Computed values

With DFT (r2SCAN), we obtain for RuTa3 (space group P21/m) a density of states within about 0.2 eV of the Fermi level of 0.577 states/eV per atom.

Calculations on V2CrIr2CuGa2 (space group P-4m2) with DFT (PBEsol) yield a density of states within about 0.2 eV of the Fermi level of 0.548 states/eV per atom.

Calculations on YTiPd6 (space group Pmm2) with DFT (r2SCAN) yield a density of states within about 0.2 eV of the Fermi level of 0.375 states/eV per atom.

Calculations on Li3ScAs2 (space group No. 164) with DFT (PBEsol) yield a density of states within about 0.2 eV of the Fermi level of 0.065 states/eV per atom, a shear modulus (Hill average) of 49.89 GPa, a Young's modulus (Hill average) of 117.4 GPa, an elastic constant C11 of 135.6 GPa, an elastic constant C12 of 29.02 GPa and an elastic constant C13 of 25.39 GPa.

With DFT (r2SCAN), we obtain for AuNi4 (space group No. 71) a density of states within about 0.2 eV of the Fermi level of 1.217 states/eV per atom, a spin polarisation near the Fermi level of -73.88 % and a largest spin moment on one atom of 0.769 μB.

Calculations on NbO (space group No. 221) (+6.75% [001]/[110] shear strain) with OFR2 yield a density of states within about 0.2 eV of the Fermi level of 0.398 states/eV per atom, an energy relative to the unstrained cell of 19.98 meV/atom and a shear stress of 7.594 GPa.

With DFT (PBEsol), we obtain for Heusler TiCo2Al (space group Fm-3m) a density of states within about 0.2 eV of the Fermi level of 0.491 states/eV per atom, a mean Fermi velocity of 2.865 10⁵ m/s, a spin polarisation near the Fermi level of 56.73 % and a largest spin moment on one atom of 0.573 μB. Experiment gives it an ordered moment of 0.35 μB (for Co).

Calculations on MgRhCo2C (space group No. 123) ((001) plane strained biaxially by +2.25%) with DFT (r2SCAN) yield a density of states within about 0.2 eV of the Fermi level of 0.485 states/eV per atom, a spin polarisation near the Fermi level of -13.38 % and a largest spin moment on one atom of 1.383 μB.

With TASK, we obtain for MnPdNiGa (space group No. 119) ((001) plane strained biaxially by +2%) a density of states within about 0.2 eV of the Fermi level of 0.357 states/eV per atom, a mean Fermi velocity of 7.172 10⁵ m/s, a spin polarisation near the Fermi level of 2.20 % and a largest spin moment on one atom of 4.066 μB.

Calculations on Ru3CoNiAl5 (space group No. 99) (at 12 GPa) with r2SCAN+rVV10 yield a density of states within about 0.2 eV of the Fermi level of 0.479 states/eV per atom.

Calculations on Sc4Ag2MgAl (space group No. 166) ([11-20] axis strained uniaxially by +2.25%) with DFT (r2SCAN) yield a density of states within about 0.2 eV of the Fermi level of 0.832 states/eV per atom, an energy relative to the unstrained cell of 2.857 meV/atom and a uniaxial stress, positive in tension of 2.010 GPa.

Calculations on CrNi3 (space group Pmmm) (+0.5% biaxial strain in the (001) plane) with DFT (PBEsol) (remark: doubtful: the cells may be in different spin or electronic states, so their differences needn't come from the stated change) yield a density of states within about 0.2 eV of the Fermi level of 1.319 states/eV per atom.

With BEEF-vdW, we obtain for Na2Zn2GeSn (space group No. 187) a density of states within about 0.2 eV of the Fermi level of 0.356 states/eV per atom.

With DFT (PBEsol), we obtain for Mn2PtPdNi2 (space group No. 123) (at 2 GPa) a density of states within about 0.2 eV of the Fermi level of 1.063 states/eV per atom, a spin polarisation near the Fermi level of -16.75 %, a largest spin moment on one atom of 3.541 μB and an orbital moment of the most magnetic element of 0.007 μB.

Calculations on Ti2Ni4ZnAl (space group No. 164) (lattice parameters set to Hf2Ni4ZnAl values) with optB88-vdW yield a density of states within about 0.2 eV of the Fermi level of 0.862 states/eV per atom.

Calculations on Ta2GaSi (space group P63/mmc) with SOGGA yield a density of states within about 0.2 eV of the Fermi level of 0.513 states/eV per atom.